TaNb3Se8 in C2/m, at 5 GPa by DFT (PBEsol) -> density of states within about 0.4 eV of the Fermi energy 0.664 states/eV per atom
macedonite (PbTiO$_3$), under 7.5 GPa pressure by PBE0 -> calculated minimum vertical band gap 3.591 eV
MgCd$_3$Zn$_2$Te$_6$ in P3m1, No. 156, +1% (0001) biaxial strain by PBE0@PBE -> calculated bandgap energy 2.44 eV
NaSb in F$\bar{4}$3m, No. 216 by DFT (PBEsol) -> formation energy from the elements 0.70 eV per atom; vs experiment: NaSb (P21/c): formation enthalpy -64 kJ/mol (298 K, thermochemical tables)
α-Ga$_2$O$_3$ in R$\bar{3}$c, No. 167 by DFT (PBE) (remark: doubtful: it includes the strain energy of another functional's geometry) -> formation energy from the elements -1.75 eV per atom; vs experiment: Ga2O3 (monoclinic, C2/m): formation enthalpy -1089.1 kJ/mol (298 K)
ordered Cd$_{0.25}$Hg$_{0.75}$Se in P$\bar{4}$3m, No. 215, -1.5% (001) biaxial strain by r2SCAN meta-GGA (remark: without LO-TO splitting) -> maximum zone-center phonon frequency (no LO-TO splitting) 179 cm^-1
SnGeSi4N8 in Pm by DFT (PBE) -> unit-cell parameter a 7.946 Å, lattice parameter b 3.039 Å, c 7.974 Å, density ρ 4.134 g/cm^3, avg. NN distance r$_{NN}$ 1.778 Å, lattice parameter β (conventional cell) 119.8 deg
SrNb$_2$O$_6$ in P4/mmm, No. 123, under biaxial strain of +2.25% in the (001) plane, other dimensions fixed by DFT (PBEsol) (remark: without LO-TO splitting) -> maximum zone-center phonon frequency (no LO-TO splitting) 828 cm^-1
Ta4Co7Cu in C2/m, +0.5% biaxial strain in the (100) plane by AM05 -> density of states within about 0.4 eV of the Fermi energy 1.337 states/eV per atom, strain energy E$_s$ 1.053 meV atom⁻¹, avg. in-plane stress (+ = tension) 2.611 GPa
purple plague (AuAl$_2$) in Fm$\bar{3}$m, No. 225, +1.6% strain along the [001] axis, no transverse cell relaxation by r²SCAN+D3(BJ) -> density of states within about 0.2 eV of the Fermi energy 0.297 states/eV per atom, avg. Fermi velocity v$_F$ 11.21 10⁵ m/s
MnCoNi$_6$ in P4/mmm, No. 123, uniaxially strained by -1.5% along [001] by DFT (PBE) -> unit-cell parameter a 3.564 Å, c 7.006 Å, density ρ 8.694 g/cm^3, avg. NN distance r$_{NN}$ 2.482 Å, shortest Ni–neighbor distance in the first coordination shell 2.470 Å, longest Ni bond length in the first coordination shell 2.528 Å
NiAl$_2$O$_4$ spinel by DFT (PBEsol) -> V/N 9.4 Å3/atom
GdScFe$_4$ in F$\bar{4}$3m, No. 216, under 3 GPa pressure by DFT (PBEsol) (remark: not the ground state) -> unit-cell parameter a 6.938 Å, density ρ 8.464 g/cm^3, avg. NN distance r$_{NN}$ 2.589 Å, shortest Fe–neighbor distance in the first coordination shell 2.445 Å, longest Fe bond length in the first coordination shell 2.461 Å, volume change -2.083 %
Zr2NbV2Re in C2/m, -1.5% biaxial strain in the (010) plane by DFT (PBE) -> density of states within about 0.2 eV of the Fermi energy 1.107 states/eV per atom, strain energy E$_s$ 6.025 meV atom⁻¹, avg. in-plane stress (+ = tension) -3.736 GPa
cubic perovskite CsHgCl$_3$, uniaxially strained by +0.75% along [110] by MACE-MPA-0 (machine-learned potential) (remark: without LO-TO splitting) -> maximum zone-center phonon frequency (no LO-TO splitting) 190 cm^-1
InGa$_2$As$_3$ in Imm2, No. 44, +1% (010) biaxial strain by DFT (PBE) -> strain energy E$_s$ 1.730 meV atom⁻¹, avg. in-plane stress (+ = tension) 1.142 GPa
ZnHgI4 in P-4m2, -2.4% uniaxial strain along [100], other dimensions held by HSE06@PBE -> calculated bandgap energy 2.43 eV
cubic PbZrO$_3$ by DFT (PBE) (remark: doubtful) -> orientationally averaged effective hole mass (harmonic average) 1.680 mₑ
MnP-type PtGe in Pnma, +6.75% shear strain between [001] and [010] by DFT-LDA -> avg. NN distance r$_{NN}$ 2.477 Å, shortest Ge–neighbor distance in the first coordination shell 2.477 Å, longest Ge bond length in the first coordination shell 2.659 Å
ordered Sn$_{0.75}$Si$_{0.25}$O$_2$ in C2/m, No. 12 by GW (G0W0@PBE) -> calculated bandgap energy 3.10 eV
ordered Sn$_{0.5}$Ge$_{0.5}$S$_{0.5}$Se$_{0.5}$, 2D sheet, isotropic in-plane strain of +4% by PET-OMAD-S (machine-learned potential) -> strain energy E$_s$ 19.27 meV atom⁻¹, avg. in-plane σ$_{2D}$ (tension > 0) 1.582 N/m
PbSnNSb in P3m1, No. 156, cell parameters taken from PbZrNSb by DFT (PBEsol) -> density of states within about 0.2 eV of the Fermi energy 0.332 states/eV per atom, avg. Fermi velocity v$_F$ 9.858 10⁵ m/s
Sc3C2F in P-3m1 by SevenNet-0 (machine-learned potential) -> c$_{11}$ 228.1 GPa, c$_{12}$ 106.6 GPa, c$_{13}$ 73.18 GPa, c$_{33}$ 192.4 GPa, c$_{44}$ -3.61 GPa
AlB$_3$As$_4$ in P$\bar{4}$3m, No. 215, -1.5% (001) biaxial strain by HSE06 hybrid DFT -> calculated bandgap energy 1.40 eV
Bi$_3$SbTe$_6$ in R3m, No. 160 by PET-MAD-S 1.6+D3(BJ) (machine-learned potential) -> formation energy from the elements -0.25 eV per atom
Al$_2$MnCu in P4/mmm, No. 123 by DFT (PBE) -> formation energy from the elements -0.25 eV per atom
MnFeAs in P4/nmm, No. 129 by DFT-LDA (remark: doubtful: it includes the strain energy of another functional's geometry) -> formation energy from the elements -0.17 eV per atom
RhIrO$_4$ in Cmmm, No. 65, -2% (100) biaxial strain by DFT (PBE) -> unit-cell parameter a 6.454 Å, lattice parameter b 6.316 Å, c 3.088 Å, density ρ 9.474 g/cm^3, avg. NN distance r$_{NN}$ 1.951 Å, shortest Ir–neighbor distance in the first coordination shell 1.961 Å
wurtzite CdO, -1% (11$\bar{2}$0) biaxial strain by PET-OMat-S (machine-learned potential) -> strain energy E$_s$ 0.926 meV atom⁻¹, avg. in-plane stress (+ = tension) -0.824 GPa
B$_3$PSb$_2$ in P3m1, No. 156, +1% (0001) biaxial strain by r2SCAN meta-GGA -> orientationally averaged effective hole mass (harmonic average) 0.214 mₑ, strain energy E$_s$ 2.934 meV atom⁻¹, avg. in-plane stress (+ = tension) 2.891 GPa
LaNiAl$_2$ in Cmmm, No. 65 by SevenNet-l3i5 (machine-learned potential) -> lowest zone-center optical phonon frequency (negative if imaginary) 63.29 cm^-1
CrNi$_2$B$_3$ in Amm2, No. 38 by MACE-MPA-0 (machine-learned potential) -> V/N 8.1 Å3/atom